According to PET-MAD-S 1.6+D3(BJ) (machine-learned potential), monoclinic ordered Hg₀.₂₅Zn₀.₇₅S (space group #6) (at 4.5 GPa) has a volume of 19.6 Å³/atom.
At the GGA-PBEsol level, CoPt2NiSi4 (space group Pm) (-3% biaxial strain in the (010) plane, other dimensions held) shows an energy relative to the unstrained cell of 34.90 meV/atom and a mean in-plane stress, positive in tension of -15.11 GPa.
According to MACE-MPA-0 (machine-learned potential), tetragonal intermetallic Ti₂RuCu (space group #123) has a formation energy of -0.39 eV/atom.
At the GGA-PBE level, YNbO4 (space group P-4m2) shows a calculated smallest direct gap of 2.053 eV. When YNbO4 (monoclinic fergusonite, C2/c) is measured, the band gap is 4.56 eV (powder, 300 K, diffuse reflectance).
At the GGA-PBEsol level, wurtzite zinc monosulfide (space group #186) shows a lowest optical phonon at the zone centre (negative if imaginary) of 69.11 cm⁻¹, a mean electronic relative permittivity of 5.990, a long-wavelength refractive index (mean over directions) of 2.447 and a birefringence (extraordinary less ordinary index) of 0.025. When ZnS (F-43m) is measured, the electronic permittivity is 5.13. When ZnS (cubic) is measured, the refractive index is 2.368 (wavelength not clearly stated). When ZnS (wurtzite, P63mc) is measured, the size of the birefringence is 0.02.
At the GGA-PBEsol level, tetragonal intermetallic MnCoGa₂ (space group #139) (-0.75% uniaxial strain along [001]) shows a lattice constant a of 3.886 Å, a lattice constant c of 6.556 Å, a density of 8.495 g/cm³, a mean distance to the nearest neighbour of 2.542 Å, a shortest distance from Co to its first shell of neighbours of 2.542 Å and a longest distance from Co to its first shell of neighbours of 2.748 Å.
According to rigid-ion Morse (force field), Ba3ZrTi2O9 (space group Cmm2) (+1.6% biaxial strain in the (100) plane) (remark: doubtful) has a volume of 13.8 Å³/atom.
According to GGA-PBEsol, NaCl-type scandium monosulphide has a density of states within about 0.2 eV of the Fermi level of 0.505 states/eV per atom and a mean Fermi velocity of 7.530 10⁵ m/s.
At the GGA-PBE level, rhombohedral ordered InP₀.₅As₀.₅ (space group #160) shows a bulk modulus of 54 GPa.
At the GLLB-SC level, Au2BiAsO8 (space group C2) (+3% uniaxial strain along [100]) (remark: doubtful) shows a hole mass (harmonic mean over directions) of 4.550 m_e.
At the MACE-MPA-0 (machine-learned potential) level, tetragonal intermetallic Ru₂Co₂PtAl₅ (space group #99) (-1.2% uniaxial strain along [001]) shows a volume of 13.0 Å³/atom.
According to GGA-PBEsol, tetragonal intermetallic NbRu (space group #123) has a calculated band gap of 0.00 eV.
At the GGA-PBE level, Zr2Fe2AsI (space group R3m) (+3.6% shear strain between [1-100] and [0001]) shows a calculated smallest direct gap of 0.529 eV.
According to PET-OMat-S (machine-learned potential), orthorhombic tantalum titanium ruthenium oxide (TaTi₂RuO₈) (space group #47) (remark: without LO-TO splitting) has a highest zone-center phonon of 739 cm-1.
According to GGA-PBE, orthorhombic Hf₄CN₃ (space group #65) (+0.5% biaxial strain in the (001) plane) has a lattice constant a of 6.506 Å, a lattice constant b of 9.195 Å, a lattice constant c of 3.226 Å, a density of 13.22 g/cm³, a mean distance to the nearest neighbour of 2.281 Å and a shortest distance from C to its first shell of neighbours of 2.271 Å.
According to GGA-PBEsol, rhombohedral sodium tantalum niobium oxide (Na₂TaNbO₆) (space group #148) (remark: doubtful: two programs disagree under PBEsol) has a hole mass (harmonic mean over directions) of 3.473 m_e.